DFT results

With MACE-MPA-0 (machine-learned potential), we obtain for ordered Mg0.25Cd0.25Hg0.5Te in P-42m a bulk modulus of 35 GPa.
Calculations on AgScSO5 in C2/c with r²SCAN yield a density of 4.212 g/cm³, a mean distance to the nearest neighbour of 1.688 Å, a lattice constant a of 7.188 Å, a lattice constant b of 8.735 Å, a lattice constant c of 7.456 Å and a β of the conventional cell of 116.8 °.
With PET-OMat-S (machine-learned potential), we obtain for Pd4Sn in Cmmm a formation energy of -0.3 eV/atom.
With r²SCAN, we obtain for AgIn2PSe2 in I-4m2 (-0.5% (001) biaxial strain) a lowest optical phonon at the zone centre (negative if imaginary) of 29.54 cm⁻¹.
In the lab, unstrained AlSb (F-43m) shows a highest zone-centre phonon of 319 cm⁻¹ (infrared reststrahlen reflectivity). With MACE-MPA-0 (machine-learned potential), we obtain for AlSb in P63/mmc (+1% (0001) biaxial strain) (remark: without LO-TO splitting) a highest zone-center phonon frequency of 223 cm-1.
Calculations on Sr2AgCd in Amm2 (using the Sr2AgZn cell parameters) with PET-OMAD-S (machine-learned potential) (remark: without LO-TO splitting) yield a highest zone-center phonon frequency of 138 cm-1.
Calculations on ZrVRu2 in Fm-3m with SCAN yield a volume of 15 Å³/atom.
Calculations on Pb2TeCl2 in R-3m with optB88-vdW yield a formation energy of -1.0 eV/atom.
With HSE12+SOC, we obtain for LuMo5 in P4/mmm (-1% strain applied along the [100] axis) a calculated band gap of 0.0 eV.
As measured, unstrained Ba2ScSbO6 (Fm-3m) has a band gap of 4.2 eV (powder, diffuse reflectance). With r2SCANh+SOC, we obtain for double perovskite Ba2ScSbO6 (+2.25% biaxial (001) strain at constant perpendicular cell length) a calculated band gap of 4.7 eV.
When unstrained CaSnO3 (R-3) is measured, the volume is 13.29 Å³/atom (diffraction). With GGA-PBEsol, we obtain for CaSnO3 in R-3 (-2% strain applied along the [11-20] axis) a volume of 13 Å³/atom.
Calculations on Ru3RhSn8 in P422 (+2% biaxial (100) strain at constant perpendicular cell length) with GGA-PBEsol (remark: without LO-TO splitting) yield a highest zone-center phonon frequency of 214 cm-1.